## In2SeS (No. 31)
GGA-PBEsol results
electron band mass: 0.22 m₀

## zinc-blende GaSb (F-43m)
GGA-PBE results
remark: doubtful: the k-mesh, or the interpolation on it, may be too coarse
polycrystalline longitudinal sound velocity: 3.757 km s⁻¹
shear sound speed (polycrystalline): 2.023 km s⁻¹
elastic-constant Debye temperature TD: 215.8 K
measured: longitudinal speed of sound = 4.26 km/s (298 K), transverse speed of sound = 2.52 km/s, Debye temperature = 265.5 K (sphalerite, from elastic constants, from elastic moduli, at 0 K)

## hafnium silicate (No. 65), (010) surface, 13.0 Å slab
GGA-PBE results
IP: 7.31 eV

## CdGeN2 (R3m), Al substituting for Cd, 1 in 7
GGA-PBE results
lattice parameter a: 3.354 angstrom
c-axis lattice parameter: 16.94 angstrom
mean dopant–neighbour distance over the 4 closest atoms: 1.916 angstrom
volumetric strain based on volume per atom: -2.386 %

## Zn5S4Se (No. 160)
GGA-PBEsol results
lattice parameter a: 3.825 angstrom
c-axis lattice parameter: 46.99 angstrom

## nickel disilicide (No. 225), (111) surface, 6.2 Å slab
rev-vdW-DF2 results
density of electronic states g(E) within roughly 0.2 eV on either side of the Fermi level: 0.429 states/eV per atom

## β-Si3N4 (P63/m)
non-SCC DFTB (tight binding) results
volume: 10.5 Å^3/atom
measured: volume = 10.40 Å³/atom (295 K, diffraction)

## lithium aluminide (No. 166), neutral Li antisite on the Al site (Li_Al), 32-atom supercell at +2% (111) epitaxial strain
r²SCAN results
density of electronic states g(E) within roughly 0.4 eV on either side of the Fermi level: 0.140 states/eV per atom

## rutile GeO2 (P42/mnm), (001) surface, 5.8 Å film
GGA-PBE results
electron affinity (EA): 5.62 eV

## ScAl2GaO6 (No. 8)
GGA-PBEsol results
highest Gamma-point phonon wavenumber of the calculated cell: 789.6 1/cm

## MoSeTe (No. 160), two-dimensional (2D) nanosheet, 2L
PBE+D3(BJ) results
theoretical energy band gap: 0.76 eV

## rhombohedral Bi2Se3 (R-3m), sheet, 2 layers
PBEsol+D3 results
IP: 5.70 eV

## GaAl4As5 (No. 44), (100) surface, 6.0 Å slab
HSE06@PBE results
theoretical minimum direct band gap: 1.140 eV

## H5P3O10 (No. 2)
LDA results
E_f: -1.92 eV/atom

## skutterudite iron triantimonide, Bi incorporated on the Sb sublattice (Bi_Sb), 1 out of 24
GGA-PBE results
lattice parameter a: 9.198 angstrom
mean dopant–neighbour distance over the 2 closest atoms: 2.620 angstrom
volumetric strain based on volume per atom: 0.600 %

## AlCu (Pmmn)
PBE+D4 results
remark: doubtful: it includes the strain energy of another functional's geometry
E_f: -0.15 eV/atom
measured: AlCu (C2/m): formation enthalpy = -9.8 kcal/mol (298 K)

## NaTl-type LiZn, (111) surface, 3.5 Å slab
GGA-PBEsol results
density of electronic states g(E) within roughly 0.2 eV on either side of the Fermi level: 0.273 states/eV per atom

## Hf3CN2 (P-3m1), (10-10) surface, 11.0 Å film
LDA results
E_vac − EF: 3.99 eV

## α-alumina (No. 167), (0001) surface, 8.7 Å slab
r²SCAN results
IP: 6.88 eV

## LuBiV2O8 (No. 82)
r²SCAN results
E_mix (ref. LuVO4 and BiVO4, both I41/a): 7.458 meV per atom

## zircon-type ZrSiO4, (110) surface, 4.7 Å slab
GGA-PBE results
IP: 7.82 eV

## TiIrO4 (No. 65), N incorporated on the O sublattice (N_O) (next to 2 Ir and 1 Ti), with 12.5% nitrogen
r²SCAN results
density of electronic states g(E) within roughly 0.4 eV on either side of the Fermi level: 0.253 states/eV per atom

## sodium orthovanadate (No. 121), (100) surface, 5.0 Å slab
LDA results
IP: 4.65 eV

## CoCdAs (P4/nmm), (100) surface, 4.0 Å film
GGA-PBEsol results
magnetic moment: 0.26 Bohr magnetons per atom

## VSiC2 (No. 156), (11-20) surface, 6.3 Å slab
LDA results
density of electronic states g(E) within roughly 0.2 eV on either side of the Fermi level: 0.479 states/eV per atom

## Ga2B4N3P3 (No. 8)
PET-OMAD-S (machine-learned potential) results
E_f: -0.19 eV/atom

## AuSn2 (Pbca), (100) surface, 3.5 Å film
GGA-PBE results
E_vac − EF: 4.39 eV

## Mg2CdZnO4 (No. 12), N incorporated on the O sublattice (N_O) (next to 1 Cd, 3 Mg and 2 Zn), with 25% nitrogen
HSEsol results
remark: doubtful: the moment doesn't fit the electron count, so bands are partly filled on this k-mesh
theoretical largest spacing between adjacent energy levels near the Fermi level: 2.005 eV
theoretical energy gap between occupied and unoccupied states: 0.000 eV
total spin magnetic moment of the cell: 0.600 μ_B
highest spin moment of any atom: 0.302 μ_B

## M'-type yttrium tantalate, neutral Ta self-interstitial (Ta_i), simulation box of 24 atoms
GGA-PBEsol results
total spin magnetic moment of the cell: 0.999 μ_B
highest spin moment of any atom: 0.341 μ_B

## ferroelectric LiNbO3 (R3c), neutral Li-on-Nb antisite, 40-atom cell
GGA-PBE results
total spin magnetic moment of the cell: 4 μ_B
highest spin moment of any atom: 0.787 μ_B

## Si2GeSn (No. 156), neutral Sn antisite on the Ge site (Sn_Ge), vs. pure elements, 36 atoms/cell
LDA results
remark: doubtful: it includes the strain energy of another functional's geometry
E_form: -0.05 eV

## ZrO2, (010) film, about 10 Å thick, with S for the outermost O
GGA-PBE results
average nearest-neighbor distance: 2.183 angstrom
vertical height h between the lowest and highest atoms: 10.02 angstrom
nearest-neighbor distance between a substituted site and the rest of the film: 2.619 angstrom